Calculated properties

Compound & Symmetry & System & Method & Remark & Result & expt. \\
\hline
Ba5SrO2Se4 & C2/m & - & r2SCAN meta-GGA & without LO-TO splitting & highest zone-center phonon frequency 288 cm⁻¹ & - \\
Ti2MoNi & P4/mmm & - & DFT (PBEsol) & - & elastic constant C33 287.9 GPa; elastic constant C44 41.70 GPa; Poisson's ratio (Hill average) 0.366; longitudinal speed of sound in a polycrystal 5.784 km/s; transverse speed of sound in a polycrystal 2.657 km/s; elastic Debye temperature 367.7 K & - \\
Ba2Cd6BiSb & Amm2 & - & PET-OMat-S (machine-learned potential) & - & volume 30.8 Å³ per atom & - \\
AlVO4 & Cmcm & - & r2SCAN meta-GGA & - & volume 10.8 Å³ per atom & - \\
Hf2SnSe6 & P-3m1 & - & HSE06+D3 & - & theoretical smallest direct gap 1.819 eV & - \\
NbTiVSi6 & Fmm2 & - & DFT (PBEsol) & - & lowest optical phonon at the zone centre (negative if imaginary) 128.4 cm⁻¹; electron-phonon coupling constant λ 0.383; electrons' mean free path at 300 K 6.760 nm & - \\
iridium oxide (IrO2) & P4_2/mnm & ε_[001] = +1.5%, uniaxial & DFT (PBEsol) & - & resistivity from phonons at 300 K (in the basal plane) 6.985 μΩ cm; resistivity from phonons at 300 K (along c) 10.79 μΩ cm; electron-phonon coupling constant λ 0.153; electrons' mean free path at 300 K 16.54 nm & unstrained IrO2 (rutile, P42/mnm): resistivity = 28 μΩ cm (single crystal, in the basal plane, 300 K, resistivity), resistivity = 49 μΩ cm (single crystal, along c, 300 K, resistivity) \\
Cu3Au-type TiIr3 & - & pressurized to 5 GPa & HSE06 hybrid DFT & - & volume 13.9 Å³ per atom & TiIr3 (Pm-3m) at ambient pressure: volume = 14.36 Å³/atom (diffraction) \\
chalcopyrite MgSiN2 & I-42d & - & r2SCAN meta-GGA & - & bulk modulus 191 GPa & MgSiN2 (Pna21): bulk modulus = 184 GPa (powder) \\
RhPt3 & P4/mmm & - & r2SCAN meta-GGA & - & density of states within about 0.2 eV of the Fermi level 1.834 states/eV per atom; Drude plasma energy (mean over directions) 7.534 eV; Drude plasma energy (in the basal plane) 7.803 eV; Drude plasma energy (along c) 6.965 eV; resistivity times mean free path, ρλ (mean over directions) 3.960 10⁻¹⁶ Ω m²; resistivity times mean free path, ρλ (in the basal plane) 3.717 10⁻¹⁶ Ω m² & - \\
magnesium hexafluorostannate (MgSnF6) & R-3 & - & DFT (PBEsol) & - & lowest optical phonon at the zone centre (negative if imaginary) 87.43 cm⁻¹; mean electronic relative permittivity 2.085; long-wavelength refractive index (mean over directions) 1.444; birefringence (extraordinary less ordinary index) 0.003 & - \\
half-Heusler CuMgSb & - & - & MACE-MPA-0 (machine-learned potential) & - & formation energy -0.27 eV per atom & - \\
D019 WIr3 & P6_3/mmc & - & DFT (PBEsol) & - & volume 14.3 Å³ per atom & volume = 14.35 Å³/atom (diffraction) \\
MgCu2GeSe4 & I-42m & ε_[001] = +3%, uniaxial & PET-OMat-S (machine-learned potential) & without LO-TO splitting & highest zone-center phonon frequency 286 cm⁻¹ & - \\
ε-Ag3Sn & - & ε_[010] = +1.5%, uniaxial & HISS & - & theoretical band gap 0.00 eV & unstrained Ag3Sn (Pmmn): band gap = 0 eV (a metal, no gap) \\
NiAuBi3 & P2_1/m & applied [010]–[001] shear of +6.75% & r2SCAN meta-GGA & - & lowest optical phonon at the zone centre (negative if imaginary) 25.56 cm⁻¹ & - \\
TiAg2Al3 & Pm & - & DFT (PBEsol) & - & volume 16.1 Å³ per atom & - \\
Nb2SbAu9 & P-3m1 & - & MACE-MPA-0 (machine-learned potential) & doubtful: it relaxed to a cell whose proportions differ from the given one's by over 8% & shear modulus (Hill average) 15.89 GPa; Young's modulus (Hill average) 45.83 GPa; elastic constant C11 154.3 GPa; elastic constant C12 121.5 GPa; elastic constant C13 115.2 GPa; elastic constant C33 169.0 GPa & - \\
Pb2SnSe3 & P2_1/m & - & HSE06 hybrid DFT & - & theoretical band gap 0.22 eV & Pb2SnSe3 (alloy, Fm-3m): band gap = 0.1 eV (film, doped, 2 K, infrared Landau-level magneto-spectroscopy) \\
TiIrZnAl & F-43m & - & HSE06 hybrid DFT & - & theoretical smallest direct gap 1.399 eV & - \\
Al2S3 & P3m1 & - & r2SCAN+rVV10 & - & volume 19.5 Å³ per atom & - \\
ordered In0.5Al0.5As0.25P0.75 & P-4m2 & - & DFT (PBEsol) & without LO-TO splitting & highest zone-center phonon frequency 411 cm⁻¹ & - \\
Ge2Si5C & Pmm2 & - & HISS & - & lowest optical phonon at the zone centre (negative if imaginary) 110.1 cm⁻¹ & - \\
ordered La2Sc2Se0.5S0.5 & C2/m & cell parameters taken from La4Al4SeS & HISS+SOC & - & theoretical band gap 0.00 eV & - \\